rigid-ion Morse (force field) gives BaSr₂Zn₃O₆ (C2) a shear modulus (VRH average) of 27.32 GPa, a modulus of elasticity (Hill average) of 73.52 GPa, a Poisson's ratio (Voigt–Reuss–Hill average) of 0.345, an isotropic aggregate V_P of 4.685 km/s, a polycrystalline transverse sound velocity of 2.277 km/s and a Debye temperature derived from elastic moduli of 303.1 K.
SCAN predicts that Ti₃TaSi₈ (C222) (remark: doubtful: it includes the strain energy of another functional's geometry) has a formation energy from the elements of -0.50 eV atom⁻¹.
RPBE gives hcp magnesium (at 1.5 GPa) a near-Fermi-level density of states (DOS, window half-width ≈ 0.2 eV) of 0.425 states/eV per atom, a free-carrier plasma energy averaged over all directions of 7.577 eV, a basal-plane Drude plasma energy ħω_p of 7.399 eV, a Drude plasma energy ħω_p along the c axis of 7.922 eV, a directionally averaged resistivity–mean free path product of 9.777 10⁻¹⁶ Ω m² and a basal-plane ρλ of 10.09 10⁻¹⁶ Ω m².
DFT-LDA gives MoReSe4 (P-6m2) (remark: doubtful: it includes the strain energy of another functional's geometry) a formation energy from the elements of -0.42 eV atom⁻¹.
WC gives GeNiSi (F4̄3m) (with the lattice vectors of CoNiSi) a near-Fermi-level density of states (DOS, window half-width ≈ 0.2 eV) of 0.284 states/eV per atom, a mean Fermi speed of 7.200 10⁵ m/s and a maximum site-projected spin moment of 0.000 μB.
MACE-MPA-0 (machine-learned potential) predicts that Ba₂SrIrO₆ (Fm3̄m) (remark: not the ground state) has an average volume per atom of 16.3 Å³ per atom. In experiments on Ba2SrIrO6 (R-3m), the volume is 15.63 Å³/atom (298 K, diffraction).
GGA-PBE predicts that CsMoF3 (Pm-3m) (remark: doubtful: it includes the strain energy of another functional's geometry) has a formation energy from the elements of -1.74 eV atom⁻¹.
GGA-PBE predicts that FeNi₄ (C2/m) (uniaxial strain ε = +0.8% along [100]) has an average volume per atom of 11.1 Å³ per atom.
r²SCAN predicts that Pb₃Cd₃S₂Se₄ (P4mm) (+1.6% (110) biaxial strain) has a lattice constant a of 4.228 Å, a cell parameter along the c axis of 17.67 Å, a ρ_calc of 7.040 g cm⁻³, a mean nearest-neighbor separation of 2.794 Å, a minimum distance from Pb to its nearest neighbors of 2.805 Å and a perpendicular strain ε_⊥ along the (110) normal of -0.462 %.
GGA-PBE gives an ultrathin sheet of ZrAsBr a lowest optical-branch frequency at the BZ center (negative for an imaginary mode) of 81.33 cm^-1.
GGA-PBEsol gives Hf₂ZrTiN₄ (P2/m) (-1% (001) biaxial strain) a near-Fermi-level density of states (DOS, window half-width ≈ 0.2 eV) of 0.363 states/eV per atom, a strain-induced change in total energy of 3.505 meV atom⁻¹ and a ⟨σ_∥⟩ (tension positive) of -4.796 GPa.
PBE+D3(BJ) gives 1T-platinum ditelluride (remark: doubtful) a mean Fermi speed of 5.448 10⁵ m/s.